hexagonal TiCu2Al (space group P63/mmc), (0001) biaxial strain, ε = +0.75%; r2SCAN meta-GGA; V/N 14 Å3/atom [measured: unstrained TiCu2Al (Fm-3m): volume = 13.66 Å³/atom (diffraction)]
rhombohedral Sn5Ge2C3 (space group R3m); DFT (PBEsol); V/N 20 Å3/atom
triclinic C18H10Cl2O2S2 (space group P-1), external pressure of 1 GPa; HSE06+D3; V/N 11 Å3/atom [measured: C18H10Cl2O2S2 (P-1) at ambient pressure: volume = 11.20 Å³/atom (130 K, diffraction)]
RbAsS3 (space group Immm); r2SCAN meta-GGA; V/N 30 Å3/atom
orthorhombic MgZnSn2As4 (space group Aem2); SevenNet-0 (machine-learned potential); V/N 28 Å3/atom
trigonal In6N3PAs2 (space group P3m1); r2SCAN meta-GGA; V/N 21 Å3/atom
CsVAs2O7 (space group C2); DFT (PBEsol); V/N 19 Å3/atom
tetragonal LiAuAl2Se4 (space group I-42m); HSE03; V/N 24 Å3/atom